Calculated properties

compound	space group	system	method	volume [Å³ per atom]	measured
rhombohedral copper antimony disulphide (CuSbS2)	R3m, No. 160	-	PBEsol	21	CuSbS2 (Pnma): volume = 20.70 Å³/atom (diffraction)
monoclinic TiSnS2Se2	P2/m, No. 10	-	PBE+D3(BJ)	22	-
rhombohedral PtNi3Al4	R3, No. 146	pressure: 1.5 GPa	CHGNet 0.3.0 (machine-learned potential)	13	-
NaFeF3	Cmcm	+1.5% biaxial strain in the (010) plane	PBE	12	unstrained NaFeF3 (Cmcm): volume = 11.95 Å³/atom (300 K, diffraction)
tetragonal KLaRu2O6	I-42m, No. 121	(001) plane strained biaxially by -1.5%	MACE-MPA-0 (machine-learned potential)	12	-
hexagonal TaGe	P6_3/mmc, No. 194	-	r²SCAN	17	-
orthorhombic ordered CuAl0.5Ga0.5O2	Imm2, No. 44	(001) plane strained biaxially by +1%	PBEsol	11	-
orthorhombic WRuO4	Cmmm, No. 65	(010) plane strained biaxially by -2%	PBE	11	-
tetragonal CaGaN	P4/nmm, No. 129	(001) plane strained biaxially by -1.6%	PBEsol	15	unstrained CaGaN (P4/nmm): volume = 16.05 Å³/atom (diffraction)
cubic copper (Cu)	Fm-3m, No. 225	-	r²SCAN	11	volume = 11.83 Å³/atom (diffraction)
orthorhombic Co2PtNi	Cmmm, No. 65	-	EAM (force field)	12	-
GaVO4	Cmmm	-	PBE	10	-
trigonal Al2Cu	P-3m1, No. 164	(0001) plane strained biaxially by -1%	LDA	14	unstrained Al2Cu (I4/mcm): volume = 14.96 Å³/atom (diffraction)
monoclinic Mo6C5	C2/m, No. 12	-	PET-OMat-S (machine-learned potential)	11	-
rhombohedral ScInO3	R32, No. 155	(0001) plane strained biaxially by -1%	SevenNet-0 (machine-learned potential)	13	-
trigonal MgBe2N2	P-3m1, No. 164	-	LDA	7	volume = 7.70 Å³/atom (diffraction)
Sc2Bi2AsCl	P3m1	-	r2SCAN+D3(BJ)	26	-
rock salt tin monophosphide	-	uniaxial strain ε = -1.5% along [001]	PBEsol	21	-
orthorhombic BaSnGe2O7	Imma, No. 74	-	SevenNet-l3i5+D3(BJ) (machine-learned potential)	12	-
rhombohedral KBe2BO3F2	R32, No. 155	starting from the C2 structure	SevenNet-0 (machine-learned potential)	12	volume = 11.78 Å³/atom (diffraction)
TiVCo2Si2	P21/m	+2% biaxial strain in the (001) plane	LDA	12	-
cubic K2PbClF6	Fm-3m, No. 225	-	PBEsol	21	-
Ga4Al3N4Sb3	Cm	-	PBEsol	16	-
tetragonal ordered Zr0.5Ti1.5NbN3	P4/mmm, No. 123	uniaxial strain ε = +4.5% along [100]	r²SCAN	11	-
tetragonal NaGdO2	I4_1/amd, No. 141	-	PET-OMat-S (machine-learned potential)	15	volume = 14.28 Å³/atom (diffraction)
tetragonal NbCo2Al	P4/mmm, No. 123	-	PET-OMat-S (machine-learned potential)	13	-
tetragonal Ba2ZrSnO6	P4/mmm, No. 123	-	MACE-MPA-0+D3(BJ) (machine-learned potential)	15	-
CuGaO2	Cmmm	started as Cmmm (form 1)	PBEsol	12	CuGaO2 (R-3m): volume = 11.32 Å³/atom (diffraction)
orthorhombic ordered In0.5Ga0.5As0.5Sb0.5	Pmm2, No. 25	-	PBE	30	-
rhombohedral Lu4IrCuZn2	R-3m, No. 166	-	PET-MAD-S 1.6 (machine-learned potential)	19	-
CuAlTe2	P3m1	at 6 GPa	MACE-MPA-0 (machine-learned potential)	26	-
YRu2P2	I4/mmm	-	PBE	16	-